ZnBeSeTe (P3m1), pressure: 1.5 GPa by DD-RSH-CAM -> theoretical band gap E_g 2.69 eV
Sr2GeN2F2 (P-3m1) by DD-r2SCANH -> theoretical band gap E_g 4.37 eV
AuAgY2Sr2Se6 (Amm2) by r²SCAN -> theoretical band gap E_g 1.72 eV
Mn2EuP2 (P-3m1), fixed EuMn2As2 cell by SOGGA -> theoretical band gap E_g 0.00 eV; vs measured: unstrained Mn2EuP2 (trigonal CaAl2Si2-type, P-3m1): band gap = 0.68 eV (single crystal, 300 K, FTIR transmission)
Mg6SiO8 (Fm-3m) by DD-RSH-CAM+SOC -> theoretical band gap E_g 9.14 eV
ZrV2B2 (I4/mmm) by LDA (VWN) -> theoretical band gap E_g 0.00 eV
stannite-type SnMnCu2S4, +1% isotropic strain within the (110) plane by HSE -> theoretical band gap E_g 1.25 eV; vs measured: unstrained SnMnCu2S4 (stannite, I-42m): band gap = 1.59 eV (direct)
Sc4In2AsTe (Cmmm) by HSE -> theoretical band gap E_g 0.00 eV
CoHfGe2 (P4/nmm), +4.5% isotropic strain within the (110) plane by HSE -> theoretical band gap E_g 0.00 eV
W3VSi2C6 (P3m1) by HSE -> theoretical band gap E_g 0.00 eV
AlFe4VSi2 (R-3m), -2.25% (10-10) biaxial strain, out-of-plane dimension fixed by HSE -> theoretical band gap E_g 1.43 eV
BiSnCu (F-43m), pressure: 1.5 GPa by WC -> theoretical band gap E_g 0.00 eV
TiVHf2N4 (Pmm2) by HSE -> theoretical band gap E_g 0.00 eV
Ga2SeTe2 (Imm2) by HLE17 -> theoretical band gap E_g 1.38 eV; vs measured: Ga2SeTe2 (defect zincblende, vacancies without long-range order, F-43m): band gap = 1.27 eV (optical transmission and reflectance)
zinc-blende BeTe by HSE12 -> theoretical band gap E_g 2.92 eV; vs measured: band gap = 2.7 eV (zincblende)
L21 AlRu2Nb, +1% isotropic strain within the (001) plane by MS0 -> theoretical band gap E_g 0.00 eV
ordered LiMg0.5Hg0.5N (R3m) by r2SCAN+D3(BJ) -> theoretical band gap E_g 0.00 eV
LaSb2O4Br (P4/mmm) by CAM-B3LYP -> theoretical band gap E_g 4.09 eV
IrPd3GeSi3 (R3) by N12 -> theoretical band gap E_g 0.00 eV
Ga4PN2Sb (P-4m2) by HSE12 -> theoretical band gap E_g 0.00 eV
GaTlLi2Te4 (I-4), +2% [001] uniaxial strain by r2SCAN0 -> theoretical band gap E_g 2.40 eV
HfSnSiGeO7 (P1), uniaxial [001] strain of -3.6%, laterally clamped by GGA-PBEsol -> theoretical band gap E_g 2.91 eV
VCo3Zn2 (P4/mmm) by MS2 -> theoretical band gap E_g 0.00 eV
BiLiRb2 (Cmcm), +2% (001) biaxial strain, out-of-plane dimension fixed by DSH -> theoretical band gap E_g 1.09 eV
wurtzite MgSe (P63mc), +0.75% isotropic strain within the (11-20) plane by AM05 -> theoretical band gap E_g 2.63 eV; vs measured: unstrained MgSe (zinc blende, F-43m): band gap = 4.05 eV (300 K)
PdO2 (P-3m1) by DFT-LDA -> theoretical band gap E_g 0.81 eV
CuF3 (C2/m), -1.6% isotropic strain within the (001) plane by HSE06+D3(BJ) -> theoretical band gap E_g 3.78 eV
NbRb2O3F (I4mm) by HSEsol -> theoretical band gap E_g 2.92 eV
AlGaScN3 (Imm2), -0.75% [010] uniaxial strain by GGA-PBEsol -> theoretical band gap E_g 1.56 eV
Ta5NbN6 (P-6) by r2SCAN+SOC -> theoretical band gap E_g 0.00 eV
ordered Sr2NBr0.5I0.5 (R-3m) by r²SCAN -> theoretical band gap E_g 2.27 eV
Ba3Al2 (P-3m1) by rSCAN -> theoretical band gap E_g 0.00 eV